{"formula": "LiPdGa2", "sg": "Fm-3m", "xc": "SevenNet-l3i5 (machine-learned potential)", "average volume per atom [Å³ per atom]": 14.9, "measured": "volume 13.87 Å³/atom (diffraction)"}
{"formula": "MgCd3Zn2S6", "sg": "P3m1", "case": "biaxially strained by -1% in the (0001) plane", "xc": "PBE", "average volume per atom [Å³ per atom]": 23.3}
{"formula": "HfRuMoN3", "sg": "I4mm", "case": "under 8 GPa", "xc": "PBEsol", "average volume per atom [Å³ per atom]": 10.3}
{"formula": "Hf2Ti5IrSi8", "sg": "Pm", "case": "biaxially strained by +3.6% in the (010) plane", "xc": "PET-OMat-S (machine-learned potential)", "average volume per atom [Å³ per atom]": 15.9}
{"formula": "Ga4Sb3Bi", "sg": "P-43m", "case": "biaxially strained by +0.8% in the (001) plane", "xc": "PET-OMAD-S (machine-learned potential)", "average volume per atom [Å³ per atom]": 29.5}
{"formula": "NbW2Ge3Si3", "sg": "I4mm", "xc": "optB88-vdW", "average volume per atom [Å³ per atom]": 15.1}
{"formula": "CuAlCr4S8", "sg": "F-43m", "case": "biaxially strained by +1% in the (111) plane", "xc": "PET-OMat-S (machine-learned potential)", "average volume per atom [Å³ per atom]": 17.8}
{"formula": "VRh3", "sg": "Pm-3m", "case": "+2.4% [001] uniaxial strain", "xc": "LDA", "average volume per atom [Å³ per atom]": 13.1, "measured": "unstrained VRh3 (Pm-3m): volume 13.55 Å³/atom (diffraction)"}
{"formula": "ordered Sn0.25Si0.75", "sg": "R3m", "xc": "PBEsol", "average volume per atom [Å³ per atom]": 23.3}
{"formula": "Ti3NiSi4", "sg": "Pm", "case": "biaxially strained by +0.75% in the (001) plane", "xc": "PET-MAD-S 1.6 (machine-learned potential)", "average volume per atom [Å³ per atom]": 14.1}
{"formula": "ordered PbSe0.5Te0.5", "sg": "R-3m", "xc": "PBEsol", "average volume per atom [Å³ per atom]": 30.8}
{"formula": "ordered Ba0.5Sr0.5WO4", "sg": "I-4", "xc": "PBEsol", "average volume per atom [Å³ per atom]": 15.6}
{"formula": "Si2C", "sg": "P3m1", "case": "under 6 GPa", "xc": "PBEsol", "average volume per atom [Å³ per atom]": 12.1}
{"formula": "Cu", "sg": "I4/mmm", "xc": "r2SCAN", "average volume per atom [Å³ per atom]": 11.5, "measured": "Cu (Fm-3m): volume 11.81 Å³/atom (diffraction)"}
{"formula": "TiTaAg2", "sg": "P2/m", "xc": "EAM (force field)", "average volume per atom [Å³ per atom]": 17.7}
{"formula": "ZrRuBi", "sg": "P-62m", "case": "at 6 GPa", "xc": "PET-OMat-S (machine-learned potential)", "average volume per atom [Å³ per atom]": 19.7}
{"formula": "Cu3Bi", "sg": "Fm-3m", "xc": "PBEsol", "average volume per atom [Å³ per atom]": 15.6}
{"formula": "Ti2PbSnO6", "sg": "R-3", "xc": "PBEsol", "average volume per atom [Å³ per atom]": 15.3}
{"formula": "Sm2Mn10Ir", "sg": "I4/mmm", "xc": "PBE", "average volume per atom [Å³ per atom]": 16.1}
{"formula": "ordered In0.5Ga0.5P0.75Sb0.25", "sg": "Amm2", "xc": "PET-OMat-S (machine-learned potential)", "average volume per atom [Å³ per atom]": 25.8}
{"formula": "Cs2CdSeSO6", "sg": "R3m", "xc": "PBEsol", "average volume per atom [Å³ per atom]": 17.9}
{"formula": "Au3In2Ag", "sg": "C2/m", "xc": "PBEsol", "average volume per atom [Å³ per atom]": 19.0}
{"formula": "InGa2Bi3", "sg": "P3m1", "case": "biaxially strained by +1.5% in the (10-10) plane", "xc": "PET-OMAD-S (machine-learned potential)", "average volume per atom [Å³ per atom]": 34.3}
{"formula": "ordered Ba0.5Ca0.5TiO3", "sg": "P4/mmm", "case": "+1.5% [100] uniaxial strain", "xc": "MACE-MPA-0 (machine-learned potential)", "average volume per atom [Å³ per atom]": 12.5}